Computed values

C substituting for N (site 2 of 3) in Hf3Zr2N5 (C2/m) (1 in 15) was studied in PBEsol, where its D(E) averaged from about 0.4 eV below to about 0.4 eV above E_F equals 0.291 states/eV per atom.
Within SevenNet-l3i5 (machine-learned potential), the (11-20) surface of Mn2SbBi (P-6m2) (slab thickness = 6.3 Å) is found to have a surface formation energy of 0.84 J/m2.
CuNiSn8 (C222) was studied in PBEsol, where its ρ equals 7.827 g/cc, its avg. NN distance r_NN equals 2.702 Å, its lattice constant a equals 6.286 Å, its unit-cell edge length b equals 11.50 Å, its c-axis lattice parameter equals 6.294 Å and its average nearest-neighbor distance around Cu (CN = 8) equals 2.764 Å.
Within LDA, a sheet of 1T-HfSe2 (P-3m1) (3 layers) is found to have an EA of 5.35 eV.
Within PBEsol, the (11-20) surface of AgScS2 (R3m) (slab thickness = 3.7 Å) is found to have an EA of 3.94 eV.
Experiment gives GeSe (Pnma) an electron affinity of 4.27 eV (ionisation energy less the band gap). A nanosheet of α-GeSe (Pnma) (layer count 4) was studied in LDA, where its EA equals 3.94 eV.
Within PBE, the (10-10) surface of 4H-SiC (slab thickness 8.0 Å, H-passivated) is found to have a VBM depth below vacuum of 5.03 eV.
Within PET-MAD-S 1.6 (machine-learned potential), a neutral carbon interstitial in Al4CuRu (P4/mmm) (24-atom cell, chemical potentials of the pure elements) is found to have a formation energy of 0.72 eV.
InGa3SbAs3 (Amm2) was studied in PET-OMat-S (machine-learned potential), where its longitudinal acoustic velocity (polycrystalline average) equals 4.113 km/s, its transverse acoustic velocity v_T in polycrystalline form equals 2.337 km/s and its Debye temperature derived from elastic moduli equals 258.0 K.
Within r2SCAN, a substitutional lithium impurity at the magnesium site in ScMg2 (P63/mmc) (sublattice concentration 1/16) is found to have a lattice constant a of 3.230 Å, a c-axis lattice parameter of 15.66 Å, an average nearest-neighbor distance at the 12-coordinate dopant site of 3.222 Å and a change in cell volume per atom of -0.389 %.
MgCdZn2O4 (P3m1) was studied in MACE-MPA-0 (machine-learned potential), where its K_0 equals 108 GPa.
Within PBEsol, a slab model of the (11-20) surface of AlGaN2 (≈8-Å-thick layer) is found to have a lattice constant a of 5.100 Å, a unit-cell edge length b of 5.453 Å, an avg. NN distance r_NN of 1.861 Å and an out-of-plane distance between the outermost atoms of 6.394 Å.